compound; symmetry; case; expt.; theory; remark; result
Hf2AlSi2; Immm; -0.8% equibiaxial strain in (010); -; r2SCAN; without LO-TO splitting; maximum zone-center phonon frequency (no LO-TO splitting) 457 cm^-1
RbB3S5; P1; -; -; PBEsol; -; electron band mass 1.07 mₑ
Al4SnSiTe2; I-4; with the lattice vectors of Al4SnSiSe2; -; PBEsol; doubtful; "⟨ε∞⟩ 12.06; mean long-wavelength refractive index 3.473"
ilmenite-type sodium niobium oxide; -; +2% biaxial strain parallel to (0001), zero out-of-plane strain; unstrained NaNbO3 (Pbcm): smallest direct gap 4.45 eV (295 K, spectroscopic ellipsometry); PBE0; -; computed smallest direct gap 6.292 eV
Ge2Si3C3; P3m1; applied [11-20]–[1-100] shear of +1.5%; -; PET-OMAD-S (machine-learned potential); -; lowest optical phonon frequency at Γ (imaginary shown as negative) 97.22 cm^-1
Ga3B2As4Sb; R3m; -; -; HSE06; -; computed smallest direct gap 0.668 eV
NaLiCdTiO4; I-4; -1.5% equibiaxial strain in (001); -; r2SCAN; -; volume per atom 13.3 Å³ per atom
Mg3Au2In; P4/mmm; -; -; r²SCAN+SOC; -; E_f -0.47 eV/atom
double perovskite strontium aluminum tantalate; Fm-3m; ε = +2.4% along [001], all other strain components zero; -; HSE06+BSE; -; "lowest direct exciton binding energy 0.672 eV; refractive index at 589 nm including excitonic effects 2.115"
Ca3Mg3In2; P-62m; -; -; r2SCAN; -; computed E_gap 0.00 eV
ZrGeS2Se2; P-3m1; -; -; TASK; -; computed smallest direct gap 0.971 eV
CaAuSb; P6_3mc; +1.2% [1-100] uniaxial strain; -; HSE06; -; computed E_gap 0.00 eV
WPtMo2S8; P-6m2; -; -; GFN1-xTB (tight binding); doubtful: it relaxed to a cell whose proportions differ from the given one's by over 8%; average DOS within approximately ±0.4 eV of the Fermi level 0.354 states/eV per atom
Ta3IrGa5; P-62m; -; -; r2SCAN; -; E_f -0.19 eV/atom
Y3Co2Ni; P4/mmm; -; -; PBEsol+SOC; -; magnetization M 0.17 μB per atom
NaSbTi2O6; C2/m; -; -; MACE-MPA-0 (machine-learned potential); -; "Hill-averaged shear modulus GH 33.38 GPa; Young's modulus (Voigt–Reuss–Hill average) 86.43 GPa; νH 0.294; longitudinal sound speed in the polycrystalline material 5.631 km s⁻¹; S-wave velocity of the polycrystalline material 3.039 km s⁻¹; ΘD (elastic) 405.4 K"
Co7Cu; Fm-3m; -; -; HSE06; -; "electron spin polarization in an energy window around EF -21.18 %; maximum atom-resolved spin moment 2.168 Bohr magnetons"
LiBeAs; P63/mmc; -; -; PET-OMat-S (machine-learned potential); -; "elastic stiffness c44 16.59 GPa; νH 0.221; longitudinal sound speed in the polycrystalline material 5.465 km s⁻¹; S-wave velocity of the polycrystalline material 3.269 km s⁻¹; ΘD (elastic) 429.8 K"
MoPd6Al; P4/mmm; -; -; HISS; -; "average DOS within approximately ±0.2 eV of the Fermi level 0.196 states/eV per atom; electron spin polarization in an energy window around EF 35.50 %; maximum atom-resolved spin moment 1.893 Bohr magnetons"
beta-Sn; I41/amd; -0.8% biaxial strain in the (100) plane; unstrained Sn (I41/amd): volume 27.06 Å³/atom (298 K, diffraction); PBEsol; -; volume per atom 26.7 Å³ per atom
monoclinic Ba2BiTaO6; -; -; -; r2SCAN; -; E_f -2.81 eV/atom
MgSc2GeO6; P-3m1; -; -; M05-2X; -; computed E_gap 3.95 eV
K2PI5; I4mm; -; -; PBEsol; -; "⟨ε∞⟩ 5.007; mean long-wavelength refractive index 2.238; Δn (ne − no) -0.355"
Li4ZnN2; R-3m; -; -; PET-OMAD-S (machine-learned potential); -; "Hill-averaged shear modulus GH 46.57 GPa; Young's modulus (Voigt–Reuss–Hill average) 113.8 GPa; elastic stiffness c11 124.4 GPa; elastic stiffness c12 26.26 GPa; elastic stiffness c13 27.16 GPa; elastic stiffness c33 222.7 GPa"